Crystal	Symmetry	Case	Functional	Remark	Result	experiment
SrAgAs	P63/mmc, no. 194	-	r2SCAN+rVV10	-	computed smallest direct band-gap energy E_g,dir 0.14 eV	-
Ca5TeS4	R-3m	-	HSE06	-	computed smallest direct band-gap energy E_g,dir 2.78 eV	-
ErH2Cl	P6/mmm, no. 191	NM calculation	r2SCAN+rVV10	4f levels left out	computed smallest direct band-gap energy E_g,dir 1.61 eV	-
YCoHfN3	Pmmn, no. 59	-	r2SCANh	-	computed smallest direct band-gap energy E_g,dir 1.08 eV; crystal density 8.76 g/cm^3	-
cupric chromate	C2/c, no. 15	-	r2SCAN+U	-	computed smallest direct band-gap energy E_g,dir 1.69 eV	-
BaSbO3	Fm-3m	-	r2SCANh	-	computed smallest direct band-gap energy E_g,dir 2.77 eV; crystal density 6.73 g/cm^3; energy relative to the most stable decomposition products 82 meV/atom	smallest direct gap = 2.54 eV (breathing-distorted cubic perovskite, powder, 300 K, diffuse reflectance spectroscopy)
Zr2TiN4	P21/m, no. 11	-	r²SCAN	-	computed smallest direct band-gap energy E_g,dir 0.41 eV	-
ScIrS3	P-1, no. 2	-	r2SCAN+rVV10	-	computed smallest direct band-gap energy E_g,dir 0.92 eV	-
Sr2YMn2FeO9	P21/c, no. 14	-	r2SCAN+U	-	computed smallest direct band-gap energy E_g,dir 2.02 eV	-
CaIrO4	Pbcn, no. 60	-	HSE06	-	computed smallest direct band-gap energy E_g,dir 2.08 eV	-
HI2O5F	P1	-	HSE06	-	computed smallest direct band-gap energy E_g,dir 4.62 eV	-
schafarzikite (FeSb2O4)	-	-	r2SCAN+U+rVV10	-	computed smallest direct band-gap energy E_g,dir 1.43 eV	-